Computed values

When HgTe (F-43m) is measured, the shear modulus is 14.7 GPa and the Young's modulus is 39.4 GPa (290 K, Hill average from single-crystal stiffnesses). We ran r2SCAN on wurtzite mercury telluride and found that its modulus of rigidity (Hill average) is 13.37 GPa, its modulus of elasticity (Hill average) is 36.06 GPa, its C11 is 58.49 GPa, its C12 is 33.73 GPa, its C13 is 25.39 GPa and its C33 is 70.80 GPa.

When Cd6 Se5 Te1 (P3m1, No. 156) is calculated with PET-OMat-S (machine-learned potential), the modulus of rigidity (Hill average) is 14.93 GPa, the modulus of elasticity (Hill average) is 40.01 GPa, the C11 is 62.10 GPa, the C12 is 33.15 GPa, the C13 is 28.78 GPa and the C33 is 70.78 GPa.